RbPb$_{2}$I$_{5}$ (I4/mcm) by vdW-DF3-opt2 => computed bandgap energy 1.88 eV
Zr$_{2}$TeI$_{2}$ (P6$_{3}$/mmc) by optB86b-vdW => density 6.70 g/cm^3, decomposition energy ΔE$_{d}$ (compound minus competing phases) 8 meV/atom, DOS(E$_{F}$) 0.12 per eV per atom
Sr$_{3}$Bi$_{8}$CdO$_{24}$ (P-31m), (0001) face by r2SCAN+rVV10 => ionisation potential from a semi-local functional 8.16 eV, semilocal electron affinity χ = E$_{vac}$ − E$_{C}$ 6.86 eV
Zr$_{9}$N$_{10}$ (R3m) by r2SCAN => volume 12.6 Å³/atom
SrSn2As2 (R-3m) by r2SCAN+rVV10 => volume 27.5 Å³/atom [measured: volume 27.27 Å³/atom (diffraction)]
ZnGaON (Pmn2$_{1}$) by r2SCAN => magnetic moment 0.00 μB per atom
Mg$_{2}$PdO$_{4}$ (P1) by r2SCAN => E$_{f}$ -1.94 eV per atom
PbCdTeO6 (P321) by HSE06 => computed bandgap energy 1.65 eV
ThMn$_{7}$Pt$_{24}$ (P4/mmm) by r2SCAN (remark: the magnetic order is undecided) => magnetic moment 0.12 μB per atom
TaIr$_{2}$ (Pnma) by r2SCAN => density 20.47 g/cm^3, atomization energy per atom 8.08 eV per atom, DOS(E$_{F}$) 0.476 per eV per atom
stibnite-type BiSbSe$_{3}$ by HSE06 => computed minimum direct band gap 1.45 eV
K$_{2}$TeOF$_{4}$ (Cmcm) by r2SCAN+rVV10 => E$_{f}$ -2.48 eV per atom
NaAlSe$_{2}$ (I4/mcm), (110) face by r2SCAN => ionization potential 4.41 eV
MgBeGeO4 (Pnma), (001) surface by r2SCAN => γ$_{surf}$ 1.61 J/m²
rhombohedral perovskite potassium niobate by r2SCAN+rVV10 => E$_{f}$ -2.83 eV per atom [measured: KNbO3 (orthorhombic perovskite, Amm2): formation enthalpy -1336 kJ/mol (powder, 298 K, oxide melt solution calorimetry with thermochemical cycle)]
Lu$_{2}$Co$_{3}$Ga (P6$_{3}$/mmc) by r2SCAN => computed bandgap energy 0.00 eV
Ba$_{2}$Ca$_{13}$Pt$_{6}$In$_{3}$ (C2/m) by r2SCAN => computed bandgap energy 0.00 eV
CaLaGa$_{3}$O$_{7}$ (Cmm2) by r2SCAN => computed bandgap energy 3.93 eV
TlBi$_{15}$O$_{8}$F$_{32}$ (P1), (100) face by r2SCAN+rVV10 => γ$_{surf}$ 0.55 J/m²
K$_{11}$CuSi$_{12}$O$_{12}$N$_{12}$ (P1) by r2SCAN+rVV10 => magnetic moment 0.00 μB per atom
Zr$_{5}$Pb$_{2}$B$_{8}$ (P-6m2) by r2SCAN => elastic shear modulus 97 GPa, E-modulus 227 GPa
NpV$_{2}$O$_{6}$ (C2/m) by HSE06 => computed minimum direct band gap 2.82 eV, density 6.65 g/cm^3, decomposition energy ΔE$_{d}$ (compound minus competing phases) -2 meV/atom
Ca$_{5}$Ag$_{2}$Sn$_{4}$ (Pbam), (401) face by r2SCAN => work function Φ 3.08 eV
wolframite-type gallium tantalate by HSE06 => computed bandgap energy 5.20 eV [measured: band gap 4.61 eV (powder, diffuse reflectance)]